Calculated properties

PET-OMat-S (machine-learned potential) gives a neutral Zr-on-Tl antisite defect (Zr_{Tl}) in orthorhombic TlCuZrSe3 (space group No. 63) (36-atom simulation cell, with respect to the elemental phases) a defect formation energy of -0.18 eV.
DFT-HSE06 predicts that Sb substituting for Si in Pd3Ni3GeSi2 (space group P31m) (1 in 6) (remark: doubtful: it includes the strain energy of another functional's geometry) has a ΔE_sub of 0.89 eV.
DFT-PBEsol predicts that orthorhombic MoMn2B4 (space group No. 71) has an a-axis length of 2.992 Å, a lattice constant b of 3.046 Å, a lattice parameter c of 12.75 Å, a density ρ of 7.118 g cm⁻³, an average nearest-neighbour interatomic distance of 1.954 Å and a shortest interatomic distance of 1.785 Å.
ωB97X predicts that HgAl2Ga2Sb4Te (space group Pm) has a calculated VBM–CBM gap of 4.86 eV.
DFT-r2SCAN predicts that monoclinic BaV2O6 (space group No. 12) has an E_form of -2.77 eV per atom. In experiments on BaV2O6 (C222), the formation enthalpy is -2280 kJ/mol (298 K, thermochemical tables).
DFT-r2SCAN predicts that orthorhombic MoInO4(010) (space group No. 65) (film thickness 10.2 Å) has an average nearest-neighbour interatomic distance of 1.987 Å, a z_max − z_min of the slab's atomic positions of 9.141 Å and a shortest interatomic distance of 1.885 Å.
DFT-HSE06 predicts that monoclinic VMo4(010) (space group No. 12) (film thickness 8.7 Å) has a calculated VBM–CBM gap of 0.00 eV.
DFT-r2SCAN predicts that the (110) surface of ScHfIrPd (space group F-43m) (4.6 Å film) has a γ_surf of 1.48 J/m^2.
DFT-r2SCAN predicts that Cr replacing Ca (Cr_{Ca}) in orthorhombic CaTi2O4 (space group No. 63) (site fraction 1/6) has an a-axis length of 3.033 Å, a lattice constant b of 9.717 Å, a lattice parameter c of 10.12 Å, an average nearest-neighbor distance at the 6-coordinate dopant site of 2.231 Å and a volume change per atom of -0.308 %.
DFT-PBEsol predicts that rhombohedral MnCo4Al3 (space group No. 166) has a net spin moment of 0.52 μ_B/atom.
DFT-HSE06 predicts that a neutral missing Zr atom (v_{Zr}) in monoclinic ZrPd6Au2 (space group No. 12) (36-atom simulation cell, with respect to the elemental phases) (remark: doubtful: it includes the strain energy of another functional's geometry) has a defect formation energy of 4.74 eV.
PBEsol+SOC gives tetragonal PrCu2Sn2(100) (space group No. 129) (film thickness 4.4 Å) an electronic DOS in a window of about ±0.2 eV centered on the Fermi energy of 1.863 states/eV per atom, a maximum local spin moment of 2.073 μ_B and a max. abs. orbital moment on a single atom of 1.595 μ_B.
HSE12 gives a freestanding sheet of rhombohedral HfS2 (space group No. 166) (3-layer stack) a calculated VBM–CBM gap of 2.28 eV. Measurements on bulk HfS2 (P-3m1) find a band gap of 1.9 eV.
DFT-r2SCAN predicts that tetragonal SrPdAl3(100) (space group No. 107) (film thickness 13.0 Å) has an average nearest-neighbour interatomic distance of 2.680 Å, a z_max − z_min of the slab's atomic positions of 11.14 Å and a shortest interatomic distance of 2.467 Å.
r2SCAN+rVV10 predicts that Na replacing Pt (Na_{Pt}) in rhombohedral PtTe (space group No. 166) (site fraction 1/14) has a ΔE_sub of 1.47 eV.
DFT-HSE06 gives a neutral missing Sr atom (v_{Sr}) (14-fold site) in hexagonal Ba2Sr3In5Sn (space group No. 187) (33-atom host supercell) an electronic DOS in a window of about ±0.4 eV centered on the Fermi energy of 0.348 states/eV per atom.